GGA-PBE gives TiSi2TaC4 (space group P3m1) (+1.5% uniaxial strain along [0001]) a volume of 12.3 Å³ per atom.

GGA-PBEsol predicts that RuCo3Si8 (space group Cmmm) (remark: without LO-TO splitting) has a top optical phonon of 383 cm⁻¹.

GGA-PBE predicts that LiCo3Fe3Ge4 (space group R3m) has a lattice constant a of 5.012 Å, a lattice constant c of 19.12 Å, a density of 7.688 g/cm³, a mean distance to the nearest neighbour of 2.421 Å, a shortest distance from Ge to its first shell of neighbours of 2.396 Å and a longest distance from Ge to its first shell of neighbours of 2.562 Å.

PET-OMAD-S (machine-learned potential) predicts that AgTaO3 (space group C2/c) has a volume of 15.7 Å³ per atom. Experiment gives AgTaO3 (R3c) a volume of 12.10 Å³/atom (diffraction).

LAK predicts that BaSrHf2O6 (space group Fm-3m) has a hole mass (harmonic mean over directions) of 1.272 m_e.

MACE-MPA-0 (machine-learned potential) predicts that HfSn3O6 (space group P4/mmm) (at 2 GPa) has a volume of 13.8 Å³ per atom.

HSE06 predicts that In5Bi3 (space group R3m) has a computed band gap of 0.00 eV. Experimentally, In5Bi3 (I4/mcm) has a band gap of 0 eV (a metal, no gap).

r²SCAN gives Sr2AlTaO6 (space group P4/mmm) (on the lattice of Sr2ScTaO6) (remark: doubtful) a mean electron mass of 0.46 electron masses.

GGA-PBEsol predicts that NaH2AlCO5 (space group Imma) (-1% uniaxial strain along [001]) has a volume of 9.7 Å³ per atom. As measured, unstrained NaH2AlCO5 (Imma) has a volume of 9.84 Å³/atom (diffraction).

PET-OMat-S (machine-learned potential) gives a sheet of WTeSe (+2.25% biaxial strain in its plane) an energy relative to the unstrained cell of 12.38 meV/atom and a mean in-plane stress, positive in tension of 2.477 N/m.

PET-OMAD-S (machine-learned potential) predicts that wurtzite Si0.5Ge0.5 (space group P6_3mc) (remark: without LO-TO splitting) has a top optical phonon of 400 cm⁻¹. Experiment gives Si0.5Ge0.5 (diamond-type random alloy, Fd-3m) a highest zone-centre phonon of 490 cm⁻¹ (film, 300 K, Raman scattering).

revPBE predicts that Co3NiSi8 (space group Pmmm) (remark: doubtful: it includes the strain energy of another functional's geometry) has an energy of formation of -0.40 eV per atom.

GGA-PBEsol gives KBiO2 (space group R-3m) a bulk modulus of 74 GPa.

GGA-PBE predicts that Ti8CN3 (space group C222) (+3% biaxial strain in the (001) plane, other dimensions held) has a density of states within about 0.4 eV of the Fermi level of 0.528 states/eV per atom.

GGA-PBE predicts that ZrCo6Ge6 (space group P6/mmm) has a volume of 13.3 Å³ per atom. Experiment gives it a volume of 13.32 Å³/atom (diffraction).

PET-OMat-S (machine-learned potential) predicts that Mn6SnGeC2 (space group P4/mmm) has a volume of 11.4 Å³ per atom.

PET-OMat-S (machine-learned potential) predicts that HfNbAs4 (space group Cm) has a shear modulus (Hill average) of 53.43 GPa, a Young's modulus (Hill average) of 134.9 GPa, a Poisson's ratio (Hill average) of 0.262, a longitudinal speed of sound in a polycrystal of 4.506 km/s, a transverse speed of sound in a polycrystal of 2.558 km/s and an elastic Debye temperature of 315.4 K.

PET-MAD-S 1.6 (machine-learned potential) predicts that SnSi7 (space group P-43m) has a volume of 21.8 Å³ per atom.

WC gives ordered NbAs0.5P0.5 (space group Imm2) (-0.8% biaxial strain in the (001) plane) a computed band gap of 0.00 eV.

GGA-PBEsol gives ordered Ga1.5Al0.5O3 (space group Cm) a hole mass (harmonic mean over directions) of 3.382 m_e.

GFN1-xTB (tight binding) predicts that 4H-SiC (at 7.5 GPa) has a computed smallest direct gap of 3.129 eV. In the lab, SiC (3C, F-43m) at ambient pressure shows a smallest direct gap of 6.0 eV (298 K).

GGA-PBE gives wurtzite HgSe (space group P63mc) (on the lattice of CdSe) a bulk modulus of 50 GPa. As measured, HgSe (zinc blende, F-43m) has a bulk modulus of 51.6 GPa (high-pressure elastic constant measurement).

r²SCAN gives ordered W0.75Mo0.25O3 (space group I4mm) (+1.6% uniaxial strain along [001]) a lattice constant a of 7.492 Å, a lattice constant c of 8.091 Å, a density of 6.138 g/cm³, a mean distance to the nearest neighbour of 1.817 Å, a shortest distance from Mo to its first shell of neighbours of 1.717 Å and a longest distance from Mo to its first shell of neighbours of 1.894 Å.

GFN1-xTB (tight binding) gives SnSi5 (space group C2/m) (remark: without LO-TO splitting) a top optical phonon of 474 cm⁻¹.